r²SCAN+D3(BJ) gives C substituting for N (next to 4 Si) in GeSi5N8 [R-3m] (1 in 16) (remark: doubtful) a net spin magnetic moment per cell of 0.997 μB.
DFT (r2SCAN) predicts that MgZn2Al2Si3N8 [Pm] has a hole conductivity effective mass (directional harmonic mean) of 0.993 m_e.
MACE-MPA-0 (machine-learned potential) predicts that Ti2CN (11-20) [No. 166] (9.0 Å film) has a surface energy of 3.14 J/m^2.
DFT-PBE predicts that a Va_O (q = 0) center (site 3 of 6) in LaGd3O6 [No. 6] (30-atom cell) has a mean radial shift ⟨Δr⟩ of the defect's first neighbours (negative if inward) of 0.048 Å and a maximum displacement of a host atom from its unrelaxed position of 0.131 Å.
DFT-PBEsol gives CeLaAl2Si2 [No. 44] a magnetic moment per atom of 0.16 Bohr magnetons per atom.
DFT-PBEsol predicts that the (100) surface of CoAsP [P21] (10.4 Å film) has a work function φ of 5.02 eV.
DFT-PBE predicts that MnFe2 (001) [No. 69] (18.1 Å film) has a surface energy of 2.50 J/m^2.
rev-vdW-DF2 gives CrSiTe3 [R-3] a cell parameter a of 6.813 Å, a cell parameter along the c axis of 20.41 Å, a density ρ of 5.621 g/cc, a mean nearest-neighbour distance of 2.540 Å and an average spacing between neighboring layers of 6.803 Å. In experiments on it, a = 6.76, c = 20.67 Å (rhombohedral layered, hexagonal setting, X-ray diffraction) and the density is 5.621 g/cm³ (hexagonal, calculated from X-ray cell).
PBE+D3(BJ) predicts that a Va_S (q = 0) center (site 1 of 3) in ordered ZrS1.5Se0.5 [No. 156] (24-atom cell) has a DOS within ~0.4 eV of EF of 0.300 states/eV per atom.
DFT-PBE predicts that eta2-AlCu (100) (6.0 Å film) has a work function φ of 4.26 eV.
DFT-PBE predicts that a neutral Se-on-W antisite (next to 4 S and 2 Se) in a sheet of W2MoS4Se2 (27-atom cell) has a calculated widest gap in the density of states around EF of 0.849 eV and a calculated energy separation between the highest filled and lowest empty states of 0.181 eV.
DFT-PBEsol gives ScSn3 (0001) [No. 194] (5.6 Å film) (remark: doubtful) a DOS within ~0.2 eV of EF of 0.528 states/eV per atom.